Computed values

Calculations on a 2D sheet of orthorhombic GeSe (2 layers thick) with r²SCAN yield a conduction band minimum below the vacuum level of 3.47 eV. Measurements on GeSe (Pnma) find an electron affinity of 4.27 eV (ionisation energy less the band gap).
With optB88-vdW, we obtain for the (100) surface plane of tetragonal Al₂InP₃ in I-4m2 (5.9-Å-thick slab) a conduction band minimum below the vacuum level of 5.21 eV.
Calculations on a sheet of In3GaTe2Se2 in Cm (1 layer) with PBE+D3 (remark: doubtful) yield a conduction band minimum below the vacuum level of 4.36 eV.
With rVV10, we obtain for the (010) surface of SnS in Pnma (6.0 Å film) a conduction band minimum below the vacuum level of 4.34 eV. Experimentally, SnS (Pnma) has an electron affinity of 3.65 eV (single crystal, 300 K, XPS and IPES).
Calculations on the (010) surface plane of alpha-ScHO₂ (4.9-Å-thick slab) with PBE yield a conduction band minimum below the vacuum level of 1.96 eV.
With r²SCAN, we obtain for the (11-20) surface plane of rhombohedral ordered AlP₀.₅As₀.₅ in R3m (5.9-Å-thick slab) a conduction band minimum below the vacuum level of 5.12 eV.
With RPBE, we obtain for the (100) surface plane of orthorhombic AlIn₂P₂As in Imm2 (8.3-Å-thick slab) (remark: doubtful: the k-points may have missed a band edge, or a crossing of bands) a conduction band minimum below the vacuum level of 3.73 eV.
Calculations on a (11-20)-oriented film of InBP₂ (approximately 7 Å thick, indexed in the ordered unit cell, with N on the outermost P sites) with LDA yield a conduction band minimum below the vacuum level of 4.15 eV.
With HSE06@PBE, we obtain for the (001) surface of Ruddlesden-Popper Ba2SnO4 in I4/mmm (6.6 Å film) a conduction band minimum below the vacuum level of 1.14 eV.
With optB88-vdW, we obtain for the (001) surface of Y2O3 in P-421c (5.9 Å film) a conduction band minimum below the vacuum level of 1.39 eV. Experiment gives Y2O3 (Ia-3) an electron affinity of 1.84 eV.
Calculations on the (100) surface plane of orthorhombic ordered InSe₀.₅S₀.₅ in Pmn2₁ (4.1-Å-thick slab) with PBE yield a conduction band minimum below the vacuum level of 4.45 eV.
Calculations on the (10-10) surface of In6P3SbAs2 in P31m (6.4 Å film) with PBE+D3(BJ) yield a conduction band minimum below the vacuum level of 4.13 eV.
With r²SCAN, we obtain for the (110) surface plane of zincblende AlP in F-43m (3.9-Å-thick slab) a conduction band minimum below the vacuum level of 3.63 eV.
Calculations on a 2D sheet of stibnite-type Bi₂S₃ (1-layer) with LDA yield a conduction band minimum below the vacuum level of 4.94 eV.
Calculations on a (10-10) film of CdSe (about 15 Å thick, with S for the outermost Se) with PBEsol yield a conduction band minimum below the vacuum level of 4.74 eV.
Calculations on the (11-20) surface plane of rhombohedral HfCaO₂F₂ in R3m (7.4-Å-thick slab) with PBEsol yield a conduction band minimum below the vacuum level of 1.17 eV.
With PBE, we obtain for the (110) surface plane of zincblende AlSb (8.8-Å-thick slab) a conduction band minimum below the vacuum level of 4.08 eV. As measured, it has an electron affinity of 3.65 eV (single crystal, (110) face, photoelectric threshold minus gap).
Calculations on a 2D sheet of Bi₂Sb₂Se₃Te₃ with PBEsol (remark: doubtful) yield a conduction band minimum below the vacuum level of 4.81 eV.
Calculations on a sheet of Re3Se4Cl in P-1 (1 layer) with r2SCAN+rVV10 yield a conduction band minimum below the vacuum level of 5.29 eV.
With PBE0@PBE, we obtain for a sheet of Sn2SSe in P21/m (1 layer) a conduction band minimum below the vacuum level of 2.85 eV.
Calculations on the (001) surface plane of tetragonal ZnP₂ in P4₁2₁2 (4.6-Å-thick slab) with PBEsol yield a conduction band minimum below the vacuum level of 3.56 eV.
Calculations on a sheet of WSTe in P63mc (1 layer) with r2SCAN+rVV10 (remark: doubtful) yield a conduction band minimum below the vacuum level of 3.05 eV.
Calculations on the (0001) surface of β-Ge3N4 in P63/m (7.8 Å film) with PBEsol+D3(BJ) yield a conduction band minimum below the vacuum level of 5.15 eV.
Calculations on the (11-20) surface plane of rhombohedral Sr₂OS in R-3m (7.8-Å-thick slab) with PBE0@PBE yield a conduction band minimum below the vacuum level of 1.35 eV.